Computed values

| Compound | Symmetry | System | Method | Remark | Result | experiment |
|---|---|---|---|---|---|---|
| SnCu₄ | I4/m | - | r²SCAN | - | lowest optical phonon at the zone centre (negative if imaginary) 101.5 cm⁻¹ | - |
| In₂Cu₃Zr₂ | R3̄m | - | LDA | - | theoretical band gap 0.00 eV | - |
| Ge₄Si₃C | Pm | - | r²SCAN | - | density of states within about 0.2 eV of the Fermi level 0.098 states/eV per atom | - |
| HfZr2S2Se2Te2 | Cm | - | PET-OMat-S (machine-learned potential) | doubtful: it includes the strain energy of another functional's geometry | formation energy -1.26 eV/atom | - |
| AlNi₆Hf | P6̄m2 | - | r²SCAN | - | resistivity from phonons at 300 K (in the basal plane) 42.13 μΩ cm; resistivity from phonons at 300 K (along c) 20.99 μΩ cm; electron-phonon coupling constant λ 0.220; electrons' mean free path at 300 K 8.782 nm | - |
| AlAuHf | P6₃/mmc | - | PET-MAD-S 1.6 (machine-learned potential) | - | formation energy -0.58 eV/atom | - |
| SrMg2P2 | P-3m1 | - | r²SCAN | - | theoretical smallest direct gap 2.609 eV | - |
| InNi₂Ag | P6₃/mmc | - | SevenNet-0 (machine-learned potential) | - | volume 15.4 Å³/atom | - |
| AgInSn2 | P4/mmm | - | PET-OMat-S (machine-learned potential) | - | lowest optical phonon at the zone centre (negative if imaginary) 42.22 cm⁻¹ | - |
| Sc2GeSnO6 | R3 | - | PBEsol | - | volume 12.3 Å³/atom | - |
| Al₂CuY | Cmcm | - | vdW-DF-cx | - | density of states within about 0.2 eV of the Fermi level 0.412 states/eV per atom | - |
| SnHgPb₂Se₄ | P2/m | - | PBEsol | without LO-TO splitting | highest zone-center phonon 147 cm-1 | - |
| vanadium aluminum carbide (V₂AlC) | R3m | - | HSE06 | doubtful: it includes the strain energy of another functional's geometry | formation energy -0.63 eV/atom | V2AlC (P63/mmc): formation enthalpy = -188 kJ/mol (give or take 0.037, at 298 K, from a reaction's equilibrium temperature) |
| A15 PbV₃ | - | - | PBEsol | - | density of states within about 0.2 eV of the Fermi level 1.498 states/eV per atom | - |
| Zr₂O | P3̄m1 | - | HSE12s | - | volume 15.8 Å³/atom | - |
| Mn₃CrHf₂ | R3̄m | ε_[11̄00] = -0.75%, uniaxial | MACE-MPA-0 (machine-learned potential) | - | energy relative to the unstrained cell 0.451 meV/atom; uniaxial stress, positive in tension -1.309 GPa | - |
| TiSi₂C₃ | P3m1 | - | r²SCAN | - | volume 11.2 Å³/atom | - |
| manganese telluride (MnTe) | Cmc2₁ | ε_[100] = +0.8%, uniaxial | LDA | - | magnetic moment 0.00 μB/atom | - |
| Ga₂Na₂Se₃Te | C2 | using the Ag₂Ga₂Se₃Te cell parameters | HSE06 | - | lowest optical phonon at the zone centre (negative if imaginary) 33.29 cm⁻¹ | - |
| Hf₄N₄SO | Cmmm | - | r²SCAN | - | volume 18.6 Å³/atom | - |
| SnTa₂ | I4/mmm | - | PBEsol | - | resistivity at 300 K 19.9 μΩ cm | - |
| Cd₄MgO₅ | I4/m | (100)-plane biaxial strain: +2% | PBEsol | - | volume 12.5 Å³/atom | - |
| AlK₃P₂ | Ibam | - | r2SCAN+D4 | - | theoretical smallest direct gap 1.317 eV | - |
| Ga₄C₂SSe | I4̄ | - | PBEsol | - | elastic constant C13 81.93 GPa; elastic constant C33 160.8 GPa; elastic constant C44 85.73 GPa; Poisson's ratio (Hill average) 0.256; longitudinal speed of sound in a polycrystal 6.025 km/s; transverse speed of sound in a polycrystal 3.451 km/s | - |